Simulation summary

Within HSEsol, CaAgZnSi2 (No. 119) is found to have a bulk modulus K of 85 GPa. CsRbSn2O3 (No. 166) was studied in r2SCAN-L, where its me* equals 0.33 mₑ. Within DFT-PBEsol, Y3ScO (No. 221) is found to have a bulk modulus K of 72 GPa. Within WC, MnAl2 (P4/mmm) is found to have a density of states N(E) averaged over approximately EF ± 0.2 eV of 0.538 states/eV per atom, a ⟨vF⟩ of 3.913 10⁵ m/s, a spin polarization P close to the Fermi level of -7.49 % and a largest single-site spin moment (m_max) of 1.460 μ_B. Within BEEF-vdW, AgSbO3 (C2/m) is found to have a mean atomic volume of 15.0 Å^3/atom. Experiment gives AgSbO3 (Fd-3m) a volume of 13.44 Å³/atom (298 K, diffraction). Ca4GeS5 (No. 79) was studied in DFT-r2SCAN, where its lowest Γ-point phonon frequency excluding acoustic modes (imaginary reported as negative) equals 48.17 cm^-1, its average high-frequency dielectric constant equals 5.667, its zero-frequency electronic refractive index (directional average) equals 2.381 and its signed birefringence (nε − nω) equals -0.014. Ga2AlN2P (No. 156) (+2% (11-20) biaxial strain) was studied in DFT (LDA), where its calculated energy gap equals 0.00 eV. Within MS2, HfPd2Sn (Fm-3m) (on the lattice of LiPd2Sn) is found to have a calculated energy gap of 0.00 eV. VZrSnSe6 (No. 146) was studied in r2SCAN+rVV10, where its ρ equals 5.574 g/cm^3, its mean distance to the closest neighbouring atom equals 2.544 Å, its unit cell dimension a equals 6.487 Å, its unit-cell parameter c equals 18.02 Å and its mean distance between the vanadium site and the 6 closest atoms equals 2.521 Å. Ta2NbIr (P4/mmm) was studied in PET-OMat-S (machine-learned potential) (remark: without LO-TO splitting), where its highest-frequency Γ mode without LO–TO splitting equals 230 cm^-1. NaKTe (No. 189) was studied in DFT-PBEsol (remark: without LO-TO splitting), where its highest-frequency Γ mode without LO–TO splitting equals 172 cm^-1. Within TM, NaHSe (I4mm) (remark: doubtful: it includes the strain energy of another functional's geometry) is found to have a ΔHf of -0.56 eV atom⁻¹. In experiments on NaHSe (phase not stated), the formation enthalpy is -27.8 kcal/mol (298 K). Within DFT-PBEsol, Ca6Te2S3Se (C2) (remark: doubtful) is found to have a me* of 0.38 mₑ. Within DFT-r2SCAN, Ru2ZrN (No. 65) is found to have a lowest Γ-point phonon frequency excluding acoustic modes (imaginary reported as negative) of 130.9 cm^-1. YPd2Si2 (No. 139) was studied in DFT-PBEsol, where its ρ equals 7.144 g/cm^3, its mean distance to the closest neighbouring atom equals 2.526 Å, its unit cell dimension a equals 4.096 Å, its unit-cell parameter c equals 9.916 Å and its mean distance between the yttrium site and the 16 closest atoms equals 3.168 Å. Experimentally, it has a = 4.128, c = 9.857 Å (powder, X-ray diffraction). Within DFT (LDA), MgVI4 (No. 166) is found to have a mean atomic volume of 30.1 Å^3/atom.